First-principles data

brucite MgH2O2 (P-3m1), -1% uniaxial strain along [11-20] by PBE+D3(BJ) → mean transverse strain 0.202 %
Zr$_2$HfN$_3$ (P-3m1) by DFT (r2SCAN) → bulk modulus 267 GPa
half-Heusler ScNiSb, (111) biaxial strain, ε = +0.5% by hybrid DFT (HSE06) → calculated band gap 0.37 eV; vs observed: unstrained ScNiSb (F-43m): band gap = 0.38 eV (Arrhenius fit of resistivity)
V$_3$HfCN$_3$ (P4mm) by SevenNet-0 (machine-learned potential) (remark: without LO-TO splitting) → highest zone-center phonon frequency 557 cm-1
Al2PSb (P-4m2), +2% uniaxial strain along [100], other dimensions held by PBEsol0 → calculated band gap 1.79 eV
CdTe, under uniaxial strain of -1.5% in the [001] direction by DFT-PBEsol → bulk modulus 42 GPa; vs observed: unstrained CdTe (cubic, F-43m): bulk modulus = 42.4 GPa (298 K)
B2 AlPt (Pm-3m) by DFT-PBE (remark: doubtful) → mean Fermi velocity 9.904 10⁵ m/s
delafossite YCuO$_2$ (R-3m) by hybrid DFT (HSE06) → calculated band gap 3.96 eV; vs observed: YCuO2 (phase not stated): optical gap = 3.5 eV
alpha-Sn, (001) biaxial strain, ε = +1.5% by DFT-PBEsol (remark: without LO-TO splitting) → highest zone-center phonon frequency 179 cm-1; vs observed: Sn (diamond cubic (alpha-Sn), Fd-3m): highest zone-centre phonon = 198 cm⁻¹ (film, 300 K, Raman spectroscopy)
RuIr (P4/mmm) by DFT (r2SCAN) → volume 13.8 Å³/atom
AlWC$_2$ (P-6m2) by DFT (r2SCAN) (remark: doubtful) → electron-phonon coupling constant λ 0.357
L12 LaSn$_3$, cell parameters taken from LaPb$_3$ by DFT-PBEsol → mean distance to the nearest neighbour 3.451 Å, mean distance from the Sn site to its 12 nearest neighbours 3.451 Å
3R-CuAlO$_2$, (0001) biaxial strain, ε = -2% by PET-OMat-S (machine-learned potential) → volume 9.9 Å³/atom; vs observed: unstrained CuAlO2 (R-3m): volume = 10.04 Å³/atom (diffraction)
Sc$_2$InN$_3$ (P-3m1) by DFT-PBEsol → volume 11.6 Å³/atom
ordered Zr$_{0.5}$Hf$_{0.5}$N (P-6m2) by DFT-PBEsol → bulk modulus 272 GPa
hcp Sr by DFT-PBE → calculated band gap 0.00 eV; vs observed: Sr (fcc, Fm-3m): band gap = 0 eV (a metal, no gap)